First-principles data

Crystal	Space group	Case	Functional	Remark	Result	observed
Ba2YInSe5	Cmc21	-	r2SCAN	-	atomic volume 30.4 A^3/atom	volume = 29.37 Å³/atom (153 K, diffraction)
FeTe2O5Br	P21/c	-	PBE+D3	D3 may have made this false	atomic volume 16.8 A^3/atom	volume = 16.67 Å³/atom (291 K, diffraction)
cubic Laves phase NbCr2	-	-	SCAN	-	B0 248 GPa	bulk modulus = 229.4 GPa (experiment quoted from Chu et al. 1995)
empressite (AgTe)	-	geometry from r2SCAN plus rVV10 nonlocal correlation	HISS	-	calculated min. direct gap 1.09 eV	band gap = 0.73 eV (orthorhombic)
tungsten	-	-	B3LYP	-	lattice parameter along the a axis 3.196 Å	a = 3.165 Å (cubic, 293 K, asymmetric X-ray film method)
YAG (YAG)	Ia-3d	-	r²SCANh	-	total (electronic + ionic) dielectric constant 10.8	static permittivity = 10.6 (garnet)
cubic perovskite barium stannate	-	-	r²SCAN0	-	calculated electronic band gap 4.06 eV	band gap = 2.99 eV (cubic perovskite, single crystal, 298 K, indirect, melt-grown, undoped, optical absorption)
haydeeite (Cu3Mg(OH)6Cl2)	-	-	PBEsol	-	calculated min. direct gap 0.66 eV	-
chromium(II) fluoride	P21/c	-	LAK	-	formation enthalpy -2.93 eV per atom	formation enthalpy = -778 kJ/mol (298 K)
Ca2ZnSi2O7	P-421m	-	RPBE	-	total (electronic + ionic) dielectric constant 14.2	static permittivity = 11 (polycrystal, microwave measurement)
lead fluorobromide	P4/nmm	-	r2SCAN	-	B0 38 GPa	-
EuZn2P2	P-3m1	-	HSEsol	-	calculated min. direct gap 1.19 eV	-